r2SCAN meta-GGA run on Yb2Fe12P7 [P-6] finished: volume per atom = 12.9 Å^3/atom
r²SCAN+rVV10 run on Ag2Au3S3 [C2] finished: volume per atom = 21.9 Å^3/atom
r2SCAN meta-GGA run on AuRh5Se8 [F-43m] finished: volume per atom = 20.3 Å^3/atom
r²SCAN+U run on Co2PaUO8 [I-4m2] finished: volume per atom = 13.1 Å^3/atom
r²SCAN+rVV10 run on Rb3NdTb2S6 [C2/m] finished: volume per atom = 27.8 Å^3/atom
r2SCAN meta-GGA run on Li2MgTiO4 [I-4m2] finished: volume per atom = 8.9 Å^3/atom
r2SCAN meta-GGA run on Ca3La [R-3m] finished: volume per atom = 42.0 Å^3/atom
r2SCAN meta-GGA run on ordered Ga0.4Al0.6 [R-3m] finished: volume per atom = 16.4 Å^3/atom
r2SCAN meta-GGA run on KCuO [I4/mmm] finished: volume per atom = 19.5 Å^3/atom [expt.: volume 19.82 Å³/atom (diffraction)]
r2SCAN meta-GGA run on Sc6Co2Ni [Immm] finished: volume per atom = 18.6 Å^3/atom
r2SCAN meta-GGA run on V6RuIr5 [Cmmm] finished: volume per atom = 13.7 Å^3/atom
r2SCAN meta-GGA run on ScCo4Sb2 [P4_2/mnm] finished: volume per atom = 15.7 Å^3/atom